Computed values

* ordered Ge0.75Si0.25 [P3m1], ε_biax = -0.75% in the (0001) plane: r²SCAN lattice strain perpendicular to the (0001) planes 0.208 %
* ordered Zr0.25Ti0.75Si [Pm], ε_biax = +1.5% in the (001) plane: PBEsol N(E) within ~0.2 eV of EF 0.307 states/eV per atom, total energy per atom referenced to zero strain 5.761 meV atom⁻¹, ⟨σ∥⟩ (tension positive) 4.135 GPa
* AlO6Sc3 [R3]: optB86b-vdW calculated min. direct gap 4.431 eV
* L10 NiPt, at 8 GPa: WC V/N 12 A^3/atom
* CuO2Zn [Pmc21]: SevenNet-l3i5 (machine-learned potential) lowest ω_opt(Γ) (< 0 if imaginary) 49.58 cm⁻¹
* ordered Cd0.5Zn0.5S [P3m1], under uniaxial strain of +2% in the [0001] direction: Stillinger-Weber (force field) V/N 22 A^3/atom
* ordered CdSe0.5S0.5 [Pmn21], ε_biax = +1% in the (001) plane: PBE (remark: doubtful) static dielectric constant κ 12
* wurtzite aluminum antimonide [P63mc], ε_biax = +2.25% in the (0001) plane: AM05 calculated min. direct gap 0.651 eV [lab value: unstrained AlSb (zincblende, F-43m): smallest direct gap 2.3 eV (0 K, at zone centre)]
* Sc2O3 [C2/m], at 4 GPa: LAK (remark: doubtful: it includes the strain energy of another functional's geometry) enthalpy difference with respect to the R-3c structure 56.58 meV atom⁻¹
* In2Ga3As5 [C2], -1.2% uniaxial strain along [100]: PBEsol total energy per atom referenced to zero strain 0.923 meV atom⁻¹, uniaxial stress σ (positive in tension) -0.942 GPa
* WTe2 [Pmn21], -2.4% biaxial strain in the (001) plane: r2SCAN+D3(BJ) longest Te bond length in the first coordination shell 2.796 Å, lattice strain perpendicular to the (001) planes 2.059 %
* Ge2NbO8Sc [I-4], under uniaxial strain of +2% in the [001] direction: PBEsol V/N 10 A^3/atom
* zinc-blende ZnSe [F-43m]: PBEsol compression modulus 65 GPa [lab value: bulk modulus 59.5 GPa (cubic, single crystal, 298 K, from single-crystal elastic constants at constant E)]
* AlGeNi2 [Fm-3m]: PBE N(E) within ~0.2 eV of EF 0.341 states/eV per atom, Fermi velocity averaged over the Fermi surface 7.148 10⁵ m/s
* Bi3Ge [Cm], fixed Bi3Sb cell: PBE (remark: doubtful) Fermi velocity averaged over the Fermi surface 6.439 10⁵ m/s
* ordered Sn0.25Ge0.25Si0.5O2 [P3], ε_biax = +0.8% in the (0001) plane: PBE+D3 V/N 18 A^3/atom
* yttria [P6/mmm]: LAK V/N 19 A^3/atom [lab value: Y2O3 (Ia-3): volume 15.07 Å³/atom (298 K, diffraction)]
* C6Si5V [P-4m2], at 10 GPa: GFN1-xTB (tight binding) calculated band gap 0.0 eV
* MoTe4Ti [P-6m2], +1.5% [1-100]/[11-20] shear strain: rev-vdW-DF2 N(E) within ~0.2 eV of EF 0.341 states/eV per atom, total energy per atom referenced to zero strain 0.539 meV atom⁻¹, tangential stress 0.442 GPa
* Ag2Ni3Sn2 [Cm], ε_biax = -4.5% in the (010) plane: PBE calculated band gap 0.0 eV
* rhombohedral antimony: rSCAN (remark: doubtful) N(E) within ~0.2 eV of EF 0.054 states/eV per atom
* N2TaW [P-6]: rev-vdW-DF2 V/N 11 A^3/atom
* K2O6SbTa [P4/mmm]: PBEsol crystallographic density Dx 6.271 g/cm^3, average nearest-neighbor distance ⟨dNN⟩ 2.153 Å, a-axis length 3.988 Å, length of lattice vector c 7.940 Å, average distance from the Sb site to its 6 nearest neighbors 1.992 Å
* FeMnNaO4 [Imma]: r²SCAN total magnetic moment per atom 0.3 μB per atom